Calculated properties

[PBEsol] Rb2NaRhI6 (P-3m1): formation energy from the elements = -1.12 eV/atom
[SevenNet-0 (machine-learned potential)] KGaO2 (I-42d): formation energy from the elements = -1.88 eV/atom
[TPSS] Pb2BeMgP2As2 (P1): formation energy from the elements = -0.06 eV/atom
[SCAN+rVV10] calcium magnesium sulfide Ca2MgS3 (P-3m1): formation energy from the elements = -2.23 eV/atom
[PBEsol] perovskite-type Rh3LaB: formation energy from the elements = -0.68 eV/atom
[LDA] iridium platinum germanide IrPtGe (F-43m): formation energy from the elements = -0.11 eV/atom
[HSE06] In6P3SbAs2 (C2/m): formation energy from the elements = -0.02 eV/atom
[vdW-DF2] Sn2Pb2Se2TeS (Pmm2): formation energy from the elements = -0.53 eV/atom
[PET-OMat-S (machine-learned potential)] GaAlSb2 (Pmm2): formation energy from the elements = -0.14 eV/atom
[MS-B86bl] Hf2PdAg3 (P4mm) (remark: doubtful: it includes the strain energy of another functional's geometry): formation energy from the elements = -0.32 eV/atom
[rSCAN] ScSnO2 (R-3m) (remark: doubtful: it includes the strain energy of another functional's geometry): formation energy from the elements = -2.66 eV/atom
[SCAN] magnesium hafnium arsenide MgHf3As4 (Pm-3m): formation energy from the elements = -0.92 eV/atom
[optB88-vdW] Ba-Ca-Zn-Cd compound BaCaZnCd (F-43m): formation energy from the elements = -0.31 eV/atom
[BEEF-vdW] Ba2Ag (I4/mmm): formation energy from the elements = -0.22 eV/atom
[HSE06] Fe-Ni-Al compound FeNiAl2 (P4/mmm): formation energy from the elements = -0.33 eV/atom; vs experiment: AlFe0.5Ni0.5 (alloy, Pm-3m): formation enthalpy -89 kJ/mol (high-temperature direct synthesis calorimetry)
[HSE06] AlGa5N4Sb2 (P3m1): formation energy from the elements = -0.30 eV/atom
[LDA] Ba-Mg-Zn compound BaMg2Zn2 (I4/mmm) (remark: doubtful: it includes the strain energy of another functional's geometry): formation energy from the elements = -0.11 eV/atom
[r²SCAN+SOC] Ag-Ga-Sn compound Ag2GaSn (P4/mmm): formation energy from the elements = 0.13 eV/atom
[PBEsol] Ca-La-Rh-Pt compound CaLaRhPt (Amm2): formation energy from the elements = -0.74 eV/atom
[r2SCAN] cesium rubidium potassium chloride Cs2RbKCl4 (P2/m): formation energy from the elements = -2.23 eV/atom
[PBEsol] CaLaAgTe3 (P21/m): formation energy from the elements = -1.23 eV/atom
[LDA] Ni-Ga-Al compound Ni3Ga2Al (P4/mmm): formation energy from the elements = -0.54 eV/atom
[LDA] zinc tin selenide Zn2SnSe4 (I-42m): formation energy from the elements = -0.50 eV/atom
[PET-MAD-S 1.6 (machine-learned potential)] HgMg4STe4 (R3m): formation energy from the elements = -0.98 eV/atom